With r²SCAN, we obtain for La4CrOS6 (space group Cm) an atomic volume of 22.3 Å^3/atom.
With r2SCAN+rVV10, we obtain for Cs3Hg2PaSe6 (space group C2/m) an atomic volume of 33.8 Å^3/atom.
Calculations on monoclinic Mg2S6Tl2U (space group C2/m, No. 12) with r2SCAN+rVV10 yield an atomic volume of 24.7 Å^3/atom.
Calculations on tetragonal As2Si2TaZr (space group P4mm, No. 99) with r²SCAN yield an atomic volume of 17.1 Å^3/atom.
With r2SCAN+rVV10, we obtain for trigonal As2K2S6Zr (space group P-3, No. 147) an atomic volume of 25.4 Å^3/atom.
Calculations on KNa4CuO2Te (space group P4/mmm) with r²SCAN yield an atomic volume of 22.2 Å^3/atom.
Calculations on trigonal Cd2F9K3Zn (space group P-3m1, No. 164) with r²SCAN yield an atomic volume of 15.5 Å^3/atom.
Calculations on orthorhombic GdGeRu (space group Pnma, No. 62) with r²SCAN yield an atomic volume of 18.9 Å^3/atom.
With r²SCAN, we obtain for monoclinic Ba2RhSn2 (space group C2/m, No. 12) an atomic volume of 32.0 Å^3/atom.
With r2SCAN+rVV10, we obtain for monoclinic K2Pb2S6U (space group C2/m, No. 12) an atomic volume of 29.1 Å^3/atom.
With r²SCAN, we obtain for tetragonal CuIn4 (space group P4/mmm, No. 123) an atomic volume of 23.9 Å^3/atom.
With r²SCAN, we obtain for cubic FeHfInIr (space group F-43m, No. 216) an atomic volume of 16.6 Å^3/atom.
Calculations on trigonal Ca2Mg4Sr3 (space group P-3m1, No. 164) with r²SCAN yield an atomic volume of 36.4 Å^3/atom.
Calculations on triclinic FrO18P6VZn (space group P1, No. 1) with r2SCAN+U yield an atomic volume of 15.0 Å^3/atom.
With r²SCAN, we obtain for tetragonal Sn2TaV5 (space group P-4m2, No. 115) an atomic volume of 16.1 Å^3/atom.
Calculations on orthorhombic CoGaRuY2 (space group Imm2, No. 44) with r²SCAN yield an atomic volume of 19.5 Å^3/atom.
Calculations on monoclinic C2ClPu2 (space group C2/c, No. 15) with r²SCAN yield an atomic volume of 18.1 Å^3/atom.
Calculations on hexagonal Co12P7Yb2 (space group P-6, No. 174) with r²SCAN yield an atomic volume of 11.7 Å^3/atom. In the lab, it shows a volume of 12.04 Å³/atom (diffraction).
With r²SCAN, we obtain for monoclinic Pd2Ti2Zn3 (space group C2/m, No. 12) an atomic volume of 15.2 Å^3/atom.
With r2SCAN+U+rVV10, we obtain for tetragonal Cl6MnTl4 (space group P4/mnc, No. 128) an atomic volume of 27.7 Å^3/atom.
With r2SCAN+rVV10, we obtain for trigonal SeTaTe (space group P3m1, No. 156) an atomic volume of 24.6 Å^3/atom.
With r²SCAN, we obtain for TaVP4 (space group Cm) an atomic volume of 14.8 Å^3/atom.
Calculations on hexagonal AuBa2LiSb2 (space group P-6m2, No. 187) with r2SCAN+rVV10 yield an atomic volume of 31.0 Å^3/atom.
Calculations on orthorhombic C3H7MnNO6 (space group Pna2_1, No. 33) with r2SCAN+U+rVV10 yield an atomic volume of 9.3 Å^3/atom. When it is measured, the volume is 9.60 Å³/atom (150 K, diffraction).
Calculations on triclinic CsI6Li2Y (space group P1, No. 1) with r2SCAN+rVV10 yield an atomic volume of 42.1 Å^3/atom.
With r²SCAN, we obtain for monoclinic B5InIr6 (space group C2/m, No. 12) an atomic volume of 12.6 Å^3/atom.
With r²SCAN, we obtain for rhombohedral Li4S8Ti3 (space group R-3m, No. 166) an atomic volume of 18.2 Å^3/atom.
Calculations on orthorhombic Ca3Sb2Y (space group Immm, No. 71) with r2SCAN+rVV10 yield an atomic volume of 30.7 Å^3/atom.
With r2SCAN+rVV10, we obtain for monoclinic AcCl5LiRb (space group C2/c, No. 15) an atomic volume of 32.9 Å^3/atom.
Calculations on monoclinic BaLiO8Ru2 (space group C2/m, No. 12) with r²SCAN yield an atomic volume of 15.6 Å^3/atom.
Calculations on hexagonal As4AtO6Rb (space group P6/mmm, No. 191) with r2SCAN+rVV10 yield an atomic volume of 18.9 Å^3/atom.
With r²SCAN, we obtain for hexagonal CuPY (space group P-6m2, No. 187) an atomic volume of 17.5 Å^3/atom.